Calculated properties

PBEsol run on KCoNiIn9 in P-6m2, under biaxial strain of -1.2% in the (10-10) plane (remark: doubtful: the k-mesh, or the interpolation on it, may be too coarse) finished: density of states within about 0.4 eV of the Fermi level = 0.321 states/eV per atom
PBE+U run on Li2NiV3O8 in P31c finished: volume = 10.4 Å³/atom
LDA run on HfTiSi2 in P21/m, +1% uniaxial strain along [010] finished: density of states within about 0.2 eV of the Fermi level = 0.261 states/eV per atom, energy relative to the unstrained cell = 0.896 meV/atom, uniaxial stress, positive in tension = 2.088 GPa
SevenNet-l3i5 (machine-learned potential) run on Li2TaNbO6 in R-3, -1.5% uniaxial strain along [1-100] finished: volume = 10.9 Å³/atom
MACE-MPA-0 (machine-learned potential) run on InGa5As6 in Cm finished: volume = 24.7 Å³/atom
PBE+U run on Sb2VMoO8 in Pc finished: formation energy = -1.91 eV/atom
PBE+D3(BJ) run on ordered MoS0.5Se1.5 in P-3m1, under biaxial strain of +0.8% in the (0001) plane finished: strain normal to the (0001) plane = -0.306 %
HSE06@PBE run on MgCd4Zn3O8 in Pm, +1.2% [001] uniaxial strain finished: computed band gap = 1.78 eV
r2SCAN run on Na3OCl in Pm-3m, under biaxial strain of +2% in the (001) plane finished: energy relative to the unstrained cell = 3.808 meV/atom, mean in-plane stress, positive in tension = 1.637 GPa
PET-MAD-S 1.6 (machine-learned potential) run on Ba3Sn2 in P43212, +1% [001] uniaxial strain finished: volume = 39.8 Å³/atom
LDA run on Al3B3N4Sb2 in Cm finished: density = 4.197 g/cm³, mean distance to the nearest neighbour = 1.735 Å, lattice constant a = 14.89 Å, lattice constant b = 2.757 Å, lattice constant c = 9.612 Å, β of the conventional cell = 124.1 °
HSE06@PBE run on chalcopyrite In0.5Ga0.5P in I-42d, under biaxial strain of -1.5% in the (001) plane finished: computed smallest direct gap = 2.018 eV [lab value: unstrained In0.5Ga0.5P (alloy, F-43m): band gap = 1.85 eV (direct)]
PBEsol run on Mg2Zn2S3Se in P1, Cm order with 50% unlike pairs finished: computed band gap = 2.01 eV
SCAN run on Ta2N in I41/amd (remark: doubtful: it includes the strain energy of another functional's geometry) finished: formation energy = -0.90 eV/atom [lab value: Ta2N (phase not stated): formation enthalpy = -65 kcal/mol (298 K)]
AM05 run on LaAu2 in P6/mmm finished: volume = 23.1 Å³/atom
PBEsol run on Al4PAs2Sb in R3m, ε = +1% along [0001], all other strain components zero finished: energy relative to the unstrained cell = 0.959 meV/atom, uniaxial stress, positive in tension = 1.344 GPa
PBE run on Cs2AgInCl6 double perovskite in Fm-3m, under biaxial strain of +1.5% in the (001) plane finished: electron effective mass = 0.29 m_e
PBE run on PdNi3 in Pmmm (remark: without LO-TO splitting) finished: highest zone-center phonon = 254 cm-1
PBE run on simple cubic As finished: volume = 20.6 Å³/atom [lab value: As (R-3m): volume = 21.53 Å³/atom (diffraction)]
SevenNet-l3i5 (machine-learned potential) run on C15 HfZn2 in Fd-3m finished: formation energy = -0.23 eV/atom
PBEsol run on TaWMoAs3 in P3m1, constrained to the TaWMoP3 lattice finished: computed band gap = 0.00 eV
LDA run on Zn5S2SeTe2 in C222 finished: electron effective mass = 0.11 m_e
LDA run on CdS in P-6m2 finished: volume = 19.8 Å³/atom [lab value: CdS (F-43m): volume = 24.81 Å³/atom (diffraction)]
PBE+U run on As2FeGaO6 in R3, on the lattice of Sb2FeGaO6 finished: largest spin moment on one atom = 4.158 μB
PBE run on HfScTi2Si4 in Pm (remark: doubtful: it includes the strain energy of another functional's geometry) finished: formation energy = -0.77 eV/atom
SCAN run on Zr2CS MAX phase, P = 2.5 GPa finished: density of states within about 0.2 eV of the Fermi level = 0.191 states/eV per atom
PBE run on PtPd2NiSi4 in Pm, at 1.5 GPa finished: density of states within about 0.2 eV of the Fermi level = 0.282 states/eV per atom
SevenNet-l3i5 (machine-learned potential) run on Bi2RuAlO6 in P4/mmm finished: formation energy = -1.34 eV/atom
revPBE run on BaPdF4 in I4/mcm finished: electron effective mass = 1.99 m_e
PBEsol run on Hg6ZnSeTe6 in R3m, +2% [0001] uniaxial strain finished: mean transverse strain = -0.590 %
MACE-MPA-0 (machine-learned potential) run on Fe2Pt3Mn3 in P4mm finished: bulk modulus = 110 GPa
PBE run on AlCo6Ge3Si3 in P-6m2, P = 3 GPa (remark: doubtful: the average over energy may be far from the value at the Fermi level itself, and can even change the other way) finished: density of states within about 0.4 eV of the Fermi level = 0.532 states/eV per atom